Computed values

crystal & space group & experimental value & functional & remark & enthalpy of formation [eV per atom] \\
\hline
V18Cu2NiP3 & No. 143 & - & DFT-r2SCAN & - & -0.35 \\
ErAgTe2 & No. 113 & - & DFT-r2SCAN & - & -1.14 \\
Hf2CN & No. 129 & - & r2SCAN+SOC & doubtful: it includes the strain energy of another functional's geometry & -1.57 \\
Hf3RuZn2 & No. 123 & - & MACE-MPA-0 (machine-learned potential) & - & -0.39 \\
ordered Mo1.5W0.5O3 & No. 146 & - & DFT-r2SCAN & - & -1.85 \\
WFePt2 & No. 139 & - & MACE-MPA-0 (machine-learned potential) & - & -0.23 \\
Ag4CuAuV2Te8 & No. 119 & - & BEEF-vdW & doubtful: it includes the strain energy of another functional's geometry & -0.14 \\
NbMnFeAl & F-43m & - & DFT-r2SCAN & doubtful: it includes the strain energy of another functional's geometry & -0.09 \\
Au3Ag & I4/mmm & - & DFT-r2SCAN & - & -0.06 \\
Sr2Si & Pnma & formation enthalpy -119.1 kJ/mol (powder, 298 K, Knudsen effusion mass spectrometry and weight loss) & PET-OMAD-S (machine-learned potential) & - & -0.40 \\
TiPt5Au3 & No. 44 & - & r2SCAN+SOC & doubtful: it includes the strain energy of another functional's geometry & -0.33 \\
Ag2CdSnS3Se & Cm & - & DFT-r2SCAN & - & -0.46 \\